| crystal | symmetry | method | volume [Å³/atom] | experimental value |
|---|---|---|---|---|
| Sr$_2$Cs$_3$H$_7$ | I4/mmm | HSEsol | 23.9 | - |
| Co$_2$Si$_2$O$_7$ | P-31m | r2SCAN | 11.1 | - |
| InPd$_2$As | P4/mmm | r2SCAN | 18.9 | - |
| BeCo$_2$SrSi | I4mm | r2SCAN | 16.3 | - |
| ScAsO$_3$ | R-3 | r2SCAN+rVV10 | 14.4 | - |
| VFeKO$_4$ | Cc | r2SCAN+U | 16.8 | - |
| WC-type MoN | P-6m2 | r2SCAN | 10.1 | MoN (P63mc): volume = 10.01 Å³/atom (diffraction) |
| TaCa$_2$N$_3$ | Cmc2$_1$ | PBE | 16.5 | - |